KCON (space group R-3c) was studied in r²SCAN+rVV10, where its calculated direct band gap equals 5.34 eV.

Within PBE, LaScSiO5 (space group C2/c, #15) is found to have a magnetic moment per atom of 0.00 μ_B/atom.

BeCN2 (space group I-4m2, #119) (compare: structure) was studied in LDA, where its DFT-LDA atomic volume equals 9.09 Å³/atom and its E_f (LDA) equals -0.643 eV atom⁻¹.

Co2Cr9S16 (space group R3m, #160) was studied in r2SCAN, where its heat of formation equals -0.93 eV atom⁻¹.

SrS2 (space group I4/mcm, #140) was studied in HSE06 with spin-orbit coupling, where its HSE06 direct–fundamental gap difference including SOC equals 0.69 eV and its decrease in the HSE06 bandgap on including SOC equals 0.00 eV.

Within HSE06+D3, CaMg2Bi2 (space group P-3m1, #164) is found to have a heat of formation of -0.69 eV atom⁻¹.

Within r²SCAN+rVV10, Ta2S (space group P4/nmm, #129) is found to have a V/N of 16.9 Å³/atom. In experiments on Ta2S (Pbcm), the volume is 17.35 Å³/atom (diffraction).

Within HSE06, Li2MnFe2O5 (space group P1) is found to have a calculated energy gap of 3.08 eV.

Within r2SCAN, Ni9Ga7 (space group Immm, #71) is found to have a shear modulus of 43.1 GPa and an elastic modulus (E) of 120 GPa.

Within PBE, Ta5C4 (space group P-3m1, #164) is found to have a density of 14.48 g/cc, an energy above the convex hull of competing phases of 29 meV per atom, a cohesion energy of 8.62 eV atom⁻¹ and an electronic DOS g(E_F) of 0.47 per eV per atom.

Within r2SCAN, La2IrPt (space group P-3m1, #164) is found to have a reaction energy for releasing solid La of 0.92 eV per La atom.

Rb2Sc2SnSe5 (space group P21/m, #11) (gap: HSE06, wavelength: 589, thickness: 500) was studied in r²SCAN+rVV10 with independent particles and HSE06's gap, at long wavelengths, where its zero-frequency IPA refractive index n(0) equals 2.59 and its IPA birefringence Δn(0) in the static limit equals 0.392.

Within r2SCAN, Lu3MgN (space group Pm-3m, #221) is found to have a V/N of 21.1 Å³/atom.

KMn2ScS4 (space group P-3m1, #164) (element: Mn) was studied in r²SCAN+U+V, where its mean r2SCAN linear-response U equals 5.48 eV and its mean linear-response V (metal–ligand, r2SCAN) equals 0.39 eV.

NiTa3S6 (space group P63/mcm, #193) (double counting: fixed, kelvin: 600) was studied in PBEsol+DMFT at 600 K with a fixed double counting, paramagnetic, where its band gap of the paramagnetic state from DMFT equals 0.0 eV, its DMFT mass enhancement 1/Z equals 1.8, its coefficient of the T-linear electronic heat capacity per formula unit in DMFT equals 36.8 mJ/(mol K²), its largest PM-state long-lived site magnetic moment along one axis calculated with DMFT equals 0.6 μ_B and its largest DMFT instantaneous local moment m_inst along the spin quantisation axis equals 1.10 μ_B. In experiments on NiTa3S6 (P6322), the band gap is 0 eV (metallic, no gap).

Within r²SCAN+rVV10, CaICl (space group P3m1) is found to have a V/N of 33.4 Å³/atom.